First-principles data

compound, symmetry, case, functional, remark, result, experiment
zircon-type YAsO4, -, using the r²SCAN-relaxed structure, an optimally tuned hybrid with spin-orbit coupling, -, computed band gap 7.41 eV, -
gadolinium gallium oxide (Gd3Ga5O12), Ia-3d, -, AM05, -, "computed smallest direct band-gap energy Eg,dir 3.33 eV", "band gap = 5.7 eV (garnet, 298 K)"
malayaite (CaSnSiO5), -, -, HSE06+D3, "of the electrons alone, at long wavelengths", refractive index 1.76; optical birefringence 0.0451, "refractive index = 1.784 (malayaite, at 589 nm, single value given for biaxial mineral)"
GaNb4S8, F-43m, -, OFR2, -, computed band gap 0.00 eV, "band gap = 0.13 eV (cubic lacunar spinel, single crystal, 300 K, infrared reflectivity)"
potassium molybdenum oxide (K2Mo2O7), P-1, -, B3LYP, -, computed band gap 5.26 eV, -
Cs2CdGe3S8, P212121, -, r²SCAN+D3, -, mean atomic volume 28.2 Å³/atom, "volume = 28.32 Å³/atom (293 K, diffraction)"
rhombohedral SbI3, R-3, -, MS2, -, lattice constant a 7.541 Å; lattice constant c 21.697 Å, a = 7.48 Å (BiI3 type)
rock-salt CrN, Fm-3m, -, HSE06 hybrid DFT, -, TO phonon frequency at Γ 416 1/cm, -
copper niobium oxide (CuNb3O8), P2_1/c, -, r²SCAN+D4, -, mean atomic volume 11.5 Å³/atom, volume = 11.67 Å³/atom (diffraction)
lithium aluminum oxide (LiAlO2), P4_12_12, -, PBE0, -, mean atomic volume 10.4 Å³/atom, "volume = 10.43 Å³/atom (345 K, diffraction)"
α-Na2B4O7, -, -, r2SCAN meta-GGA, -, mean atomic volume 11.3 Å³/atom, "volume = 11.34 Å³/atom (298 K, diffraction)"
NaBrO3, P2_13, -, r²SCAN0, "of the electrons alone, at long wavelengths", refractive index 1.58; optical birefringence 0.000, "refractive index = 1.6168 (cubic, at 589 nm)"